First-principles data

PBE run on Cs-Nb-Sn compound Cs₃NbSn₅ [Cmcm, orthorhombic] finished: density = 4.73 g/cm³, energy above competing phases = 70 meV/atom, cohesive energy = 2.97 eV/atom, states at Fermi level = 0.50 per eV per atom
r²SCAN with spin-orbit coupling, self-consistent run on Y-Co-Ni compound YCo₄Ni [P6/mmm, hexagonal] finished: self-consistent anisotropy constant K in r2SCAN = 4.85 MJ/m³, self-consistent anisotropy energy per magnetic atom in r2SCAN = 0.497 meV
r²SCAN run on Tl₄Pb₃P₄S₁₅ [P1, triclinic] finished: net moment = 0.0 μB/atom
r²SCAN run on Gd-Co-Al compound Gd₂CoAl₃ [P6₃/mmc, hexagonal] finished: net moment = 2.4 μB/atom
r²SCAN run on Ba-Ca-Hg compound Ba₃CaHg₂ [P4/mmm, tetragonal] finished: net moment = 0.0 μB/atom
r²SCAN+U fit to orders, Monte Carlo run on thallium iron fluoride TlFeF₃ [Cmmm, orthorhombic] finished: Néel temperature by the fit to orders = 92 K; vs measured: TlFeF3 (Pm-3m): Néel temperature = 100 K
r²SCAN+rVV10 run on TlMgPS4 [I222] finished: strongest infrared line = 390 cm⁻¹, strength of the strongest infrared line = 769 km/mol per formula unit, strength per volume of all the infrared lines = 13.06 km/mol per Å³, share of the strongest infrared line in the strength of all = 33 %, highest vibration at Γ, without the longitudinal shift = 537 cm⁻¹
r²SCAN+U run on Sr₃LaMnCrO₈ [Amm2, orthorhombic] finished: largest atomic moment = 2.51 μB, magnetisation = 0.00 T, lead of parallel spins over the best other order = -89 meV per magnetic atom
PBE0 run on RbBiF6 [Fm-3m] finished: volume = 28 Å³/atom; vs measured: RbBiF6 (R-3): volume = 16.93 Å³/atom (diffraction)
r²SCAN run on Hf₄SnB₄S [P6̄m2, hexagonal] finished: energy of formation = -1.0 eV/atom
r²SCAN+rVV10 run on RbOH·2H₂O [P4₂mc, tetragonal] finished: theoretical least direct gap = 4.63 eV
r²SCAN run on delafossite AgRhO2 [R-3m] finished: net moment = 0.0 μB/atom